Calculated properties

LDA predicts that Cl substituting for S (site 2 of 2) in Cd5S2SeTe2 (space group Cm) (1 in 6) (remark: doubtful) has a total spin magnetic moment of the cell of 0.000 μ_B and a largest single-site spin moment (m_max) of 0.000 μ_B.
PBEsol gives Ir1 O2 (space group P4_2/mnm) a cell volume per atom of 10.5 A^3/atom. Experimentally, it has a volume of 10.68 Å³/atom (diffraction).
LDA gives a Ge atom occupying a Si lattice site (Ge_{Si}) in Mo1 Si1 Ti1 (space group Ima2) (1/8 substitution) a D(E) averaged from about 0.4 eV below to about 0.4 eV above EF of 0.771 states/eV per atom.
MS2 gives the (010) facet of ordered Sn0.5Si0.5O2 (space group Cmmm) (12.9 Å thick film) a theoretical minimum direct band gap of 1.879 eV.
optB88-vdW predicts that the neutral Al vacancy (V_{Al}) in Al1 H4 Th2 (space group I4/mcm) (42-atom simulation cell, with respect to the elemental phases) (remark: doubtful: it includes the strain energy of another functional's geometry) has a formation energy of 1.78 eV.
PBEsol gives Ag1 Co2 (space group I4/mmm) an a-axis lattice constant of 2.670 Å, a lattice parameter c of 10.59 Å, a theoretical density of 9.931 g/cm³, a mean nearest-neighbour (NN) spacing of 2.443 Å and a min. internuclear distance of 2.330 Å.
WC gives the neutral Mg vacancy (V_{Mg}) in cubic perovskite KMgH3 (40-atom host supercell) (remark: doubtful: the moment doesn't fit the electron count, so bands are partly filled on this k-mesh) a theoretical largest gap near EF of 2.738 eV and a theoretical energy separation between the highest filled and lowest empty states of 0.000 eV.
r²SCAN+rVV10 predicts that Sc3In2N5 (space group Immm) (remark: doubtful: it includes the strain energy of another functional's geometry) has an enthalpy of formation of -1.34 eV per atom.
PBE gives the (110) surface of MgZrRuIn (space group P4mm) (11.6 Å film) a D(E) averaged from about 0.2 eV below to about 0.2 eV above EF of 0.705 states/eV per atom.
r2SCAN predicts that Cd2 S3 Se2 Te1 Zn4 (space group Cm) has a theoretical density of 5.033 g/cm³, a mean nearest-neighbour (NN) spacing of 2.432 Å, an a-axis lattice constant of 13.54 Å, a cell length b of 4.062 Å, a lattice parameter c of 11.53 Å and a β (conventional cell) of 115.4 degrees.
r2SCAN predicts that a Cl atom occupying an O lattice site (Cl_{O}) in ferroelectric LiNbO3 (1/24 substitution) has a total spin magnetic moment of the cell of 1 μ_B and a largest single-site spin moment (m_max) of 0.201 μ_B.
MACE-MPA-0+D3(BJ) (machine-learned potential) gives Ge1 N2 O1 Pb1 (space group Cm) a cell volume per atom of 16.3 A^3/atom.
PBE0@PBE predicts that the (11-20) surface of Al2O3 (space group R-3) (9.6 Å film) has an ionization potential (IP) of 9.05 eV.
PBE predicts that Tc2Al (space group I4/mmm) has a D(E) averaged from about 0.4 eV below to about 0.4 eV above EF of 0.487 states/eV per atom.
PBEsol+D3(BJ) gives the (010) facet of ordered Ga0.2Al0.8As (space group Cm) (8.0 Å thick film) an electron affinity χ of 4.22 eV.
PBE gives a Sb atom occupying a Si lattice site (Sb_{Si}) in orthorhombic PdSi (1/16 substitution) a D(E) averaged from about 0.4 eV below to about 0.4 eV above EF of 0.305 states/eV per atom.
PBEsol gives Cd2 Mg1 Te4 Zn1 (space group I-4) an electron effective mass m* of 0.09 m₀.
PET-OMat-S (machine-learned potential) gives the (001) facet of B1 Fe1 (space group Pnma) (7.9 Å thick film) a surface formation energy of 2.84 J m-2.
LDA predicts that VMo2GeSi5 (space group Cm) has a D(E) averaged from about 0.2 eV below to about 0.2 eV above EF of 0.347 states/eV per atom.
r2SCAN predicts that a film with its surfaces parallel to the (100) planes of Al1 Mn1 Y1 (ca. 10 Å thick, in the ordered crystal's own setting, outermost Al sites occupied by As) has a D(E) averaged from about 0.2 eV below to about 0.2 eV above EF of 0.634 states/eV per atom, a spin polarization near the Fermi level of -9.38 % and a largest single-site spin moment (m_max) of 3.950 μ_B.
PBE predicts that ordered Mg0.875Zn0.125S (space group P3m1) has an enthalpy of formation of -1.34 eV per atom.
r²SCAN+D3(BJ) gives a 2D sheet of 1T-SnSe2 (space group P-3m1) (number of layers: 3) a theoretical minimum direct band gap of 1.296 eV. In the lab, bulk SnSe2 (CdI2 type, P-3m1) shows a smallest direct gap of 1.62 eV (single crystal, 300 K, forbidden direct transitions, optical absorption edge).
PBE predicts that the neutral Cu vacancy (V_{Cu}) in Ba2 Cl1 Cu1 O2 (space group R-3m) (24-atom simulation cell, with respect to the elemental phases) (remark: doubtful: it includes the strain energy of another functional's geometry) has a formation energy of 2.04 eV.
PET-OMAD-S (machine-learned potential) predicts that a P atom occupying a C lattice site (P_{C}) (site 1 of 2) in ordered Si2.5Ge1.5C (space group Cm) (1/6 substitution) has an energy of substitution of -1.48 eV.